When NiZnTi2O6 (space group R3) is calculated with DFT (PBEsol), the max. atomic spin moment ms is 1.493 Bohr magnetons.

We ran DFT (PBEsol) on ZrPtGe2 (space group Pmn21) (+1.2% biaxial strain in the (010) plane) and found that its lattice parameter a is 4.123 Å, its cell length b is 6.061 Å, its unit-cell edge length c is 5.609 Å, its density ρ is 10.23 g/cm³, its mean nearest-neighbour (NN) spacing is 2.596 Å and its shortest Zr–neighbor distance in the first coordination shell is 2.755 Å.

We ran r2SCAN+D3(BJ) on Sn5MgO6 (space group P4mm) and found that its CBM effective mass is 0.38 m₀.

Experimentally, unstrained BaTiO3 (P4mm) has a smallest direct gap of 3.05 eV (298 K, optical absorption). When orthorhombic perovskite barium titanate (+1% axial strain in the [010] direction) is calculated with DFT (PBEsol), the theoretical min. direct gap is 2.617 eV.

When KTaO3 (Pm-3m) at ambient pressure is measured, the volume is 12.69 Å³/atom (298 K, diffraction). When KTaO3 (space group Pm-3m) (at 4 GPa) is calculated with DFT (PBE), the atomic volume is 13 Å3/atom.

We ran DFT (PBEsol) on CuZr (space group Cm) (-1% biaxial strain parallel to (010)) and found that its atomic volume is 17 Å3/atom.

When MnNbO4 (space group Cmmm) is calculated with DFT (PBE) (remark: not the ground state), the max. atomic spin moment ms is 3.204 Bohr magnetons.

When TaWC2 (space group Pmm2) (+2% biaxial strain parallel to (001)) is calculated with r2SCAN meta-GGA, the longest C bond length in the first coordination shell is 2.282 Å and the perpendicular strain ε⊥ along the (001) normal is -1.247 %.

When KScSn2O6 (space group P4/mmm) is calculated with HSE06 hybrid DFT, the theoretical min. direct gap is 3.959 eV.

When Ca4PNbS8 (space group C2/m) is calculated with PET-MAD-S 1.6 (machine-learned potential), the formation energy is -1.5 eV/atom.

We ran DFT (PBE) on a sheet of MoSTe (+2% uniaxial strain along a shortest lattice vector, other dimensions held) and found that its mean nearest-neighbour (NN) spacing is 2.534 Å, its thickness t measured between outermost atomic centres is 3.358 Å, its shortest Mo–neighbor distance in the first coordination shell is 2.438 Å and its longest Mo bond length in the first coordination shell is 2.738 Å.

We ran PBE+D3(BJ) on AuAlCl4 (space group C2/m) (external pressure of 3 GPa) and found that its atomic volume is 20 Å3/atom.

In experiments on CoAl (Pm-3m), the bulk modulus is 162 GPa. We ran DFT (PBE) on B2 cobalt aluminide and found that its K0 is 180 GPa.

When Ge3S2Se (space group P-3m1) is calculated with DFT (PBE), the formation energy is -0.3 eV/atom.

When BaSrZrTiO6 (space group I-4) is calculated with SevenNet-0+D3(BJ) (machine-learned potential), the atomic volume is 14 Å3/atom.

When Mo4S3Se3Te2 (space group Pm) is calculated with PBE+D3(BJ), the formation energy is -0.7 eV/atom.